ZnSiN2 [I-42d], -2% biaxial strain in the (110) plane | PET-OMat-S (machine-learned potential) | volume 10.2 Å³/atom
Co<sub>4</sub>P<sub>4</sub>Se<sub>3</sub>S [R3, no. 146] | optPBE-vdW | volume 14.7 Å³/atom
HgCd<sub>5</sub>S<sub>2</sub>Te<sub>4</sub> [P3m1, no. 156] | PET-MAD-S 1.6 (machine-learned potential) | volume 31.8 Å³/atom
AlScIn<sub>2</sub>N<sub>4</sub> [Cmmm, no. 65] | DFT-LDA | volume 11.0 Å³/atom
Cd<sub>5</sub>SSe<sub>3</sub>Te [R3m, no. 160] | Stillinger-Weber (force field) | volume 28.2 Å³/atom
Ba3InO [Pm-3m] | GGA-PBEsol | volume 31.8 Å³/atom
ordered Mg<sub>0.75</sub>Cd<sub>0.25</sub>O [P-6m2, no. 187] | r²SCAN-L | volume 12.4 Å³/atom
AlAs, biaxially strained by +2% in the (111) plane | MACE-MPA-0+D3(BJ) (machine-learned potential) | volume 23.3 Å³/atom; vs observed: unstrained AlAs (F-43m): volume 22.67 Å³/atom (diffraction)
AlB<sub>2</sub>P<sub>3</sub> [P3m1, no. 156], at 8 GPa | HSE | volume 13.5 Å³/atom
V<sub>6</sub>CO<sub>2</sub> [P-31m, no. 162] | r²SCAN | volume 10.6 Å³/atom
HfVAl<sub>2</sub> [I4/mmm, no. 139] | GGA-PBEsol | volume 16.1 Å³/atom
MoAu<sub>2</sub>Cu [P4/mmm, no. 123] | mBEEF | volume 14.9 Å³/atom
NbCr<sub>2</sub>C<sub>2</sub> [R-3m, no. 166], ε_[1-100] = +1.5%, uniaxial | GGA-PBEsol | volume 10.4 Å³/atom
CaMgIn [P4/nmm, no. 129], at 1 GPa | DFT-LDA | volume 25.6 Å³/atom
VPd2 [Immm], -2.4% uniaxial strain along [001] | AM05 | volume 13.7 Å³/atom; vs observed: unstrained VPd2 (Immm): volume 14.18 Å³/atom (diffraction)
Fe<sub>2</sub>AlSi [P4/mmm, no. 123], biaxially strained by -2.4% in the (100) plane | MS-B86bl | volume 10.6 Å³/atom
HgIn<sub>4</sub>Sb<sub>4</sub>S [R3m, no. 160], ε_[1-100] = -1%, uniaxial | HSE | volume 33.3 Å³/atom
NaCu<sub>3</sub>SSe [P3m1, no. 156] | HSE | volume 23.0 Å³/atom
ordered BaZn₂Al₀.₅Ga₀.₅In [Amm2] | PET-MAD-S 1.6 (machine-learned potential) | volume 23.8 Å³/atom
MgPbHgSnTe4 [P2/m] | SG4 | volume 29.1 Å³/atom
Hf<sub>4</sub>Ta<sub>3</sub>WSi<sub>4</sub> [I-42m, no. 121] | r²SCAN | volume 17.4 Å³/atom
V [Fd-3m] | rSCAN | volume 13.7 Å³/atom; vs observed: V (Im-3m): volume 13.85 Å³/atom (300 K, diffraction)
ordered CaSe<sub>0.5</sub>Te<sub>0.5</sub> [P4/mmm, no. 123] | GGA-PBEsol | volume 28.3 Å³/atom
Mg<sub>2</sub>Pd<sub>3</sub>Ga [P-3m1, no. 164] | r²SCAN+SOC | volume 15.1 Å³/atom
SrPtGe<sub>3</sub> [I4mm, no. 107] | r²SCAN | volume 20.6 Å³/atom
Al<sub>5</sub>P<sub>2</sub>AsSb<sub>2</sub> [I-4m2, no. 119] | HISS | volume 24.0 Å³/atom
IrSeF [R3m] | vdW-DF3-opt1 | volume 17.1 Å³/atom
Na<sub>2</sub>CaSnCl<sub>6</sub> [R3, no. 146] | DFT-LDA | volume 25.1 Å³/atom
Sn2SSe [R-3m] | PET-OMAD-S (machine-learned potential) | volume 24.9 Å³/atom
Mo<sub>2</sub>ZnC [P-6m2, no. 187] | r²SCAN | volume 13.0 Å³/atom
Ca<sub>2</sub>TiGeO<sub>6</sub> [Fm-3m, no. 225] | DFT-LDA | volume 10.7 Å³/atom
YGaTe<sub>2</sub> [Amm2, no. 38] | r²SCAN (remark: doubtful: this method may have relaxed the cell to another structure than the given one) | volume 26.9 Å³/atom